Computed values

Task: estimate the DFT-PBE result for LiN$_3$ (C2/m, No. 12) (remark: from a calculation that gave no moduli).
Answer: single-crystal elastic constant C11 54.2 GPa, single-crystal elastic constant C12 19.7 GPa, single-crystal elastic constant C13 10.5 GPa, single-crystal elastic constant C33 139 GPa, single-crystal elastic constant C44 1.1 GPa and single-crystal elastic constant C66 13.3 GPa

When RuBaO3 (3C cubic perovskite, Pm-3m) is measured, the saturation moment per atom is 0.16 μB.
Q: What does rVV10 give for 9R-RuBaO$_3$ (R$\bar{3}$m, No. 166) (remark: in its own antiferromagnetic order)?
A: The magnetic moment is 0.00 μB per atom.

Experimentally, Zr2SnC (P63/mmc) has a Young's modulus of 178 GPa.
Q: What does rev-vdW-DF2 give for Zr2SnC MAX phase (P63/mmc)?
A: The rigidity modulus μ of the isotropic aggregate is 84.2 GPa, the E$_{iso}$ is 209 GPa, the Poisson's ratio of a randomly oriented polycrystal is 0.242, the single-crystal elastic constant C11 is 233 GPa, the single-crystal elastic constant C12 is 67.8 GPa and the single-crystal elastic constant C13 is 93.4 GPa.

Q: What does optB86b-vdW give for D022 Ni$_3$V?
A: The E$_f$ is -0.26 eV/atom.

Task: estimate the vdW-DF3-opt2 result for hexagonal Pd2Ge (P-62m).
Answer: magnetic moment 0.00 μB per atom

In experiments on UO3 (P21), the formation enthalpy is -292.6 kcal/mol (β, 298 K, solution calorimetry).
Task: estimate the revPBE+D3 result for beta-UO$_3$ (P2$_1$, No. 4).
Answer: E$_f$ -2.79 eV/atom

Task: estimate the vdW-DF-cx result for half-Heusler SnPtTi.
Answer: E$_f$ -0.82 eV/atom

When Cs4GeP4Se12 (Pca21) is measured, a = 14.327, b = 7.62, c = 24.63 Å (293 K, diffraction, on the paper's own axes).
Q: What does DFT-PBE give for Cs$_4$GeP$_4$Se$_{12}$ (Pca2$_1$, No. 29) (remark: it relaxed far from the starting structure)?
A: The unit-cell parameter a is 15.415 angstrom and the lattice constant c is 25.432 angstrom.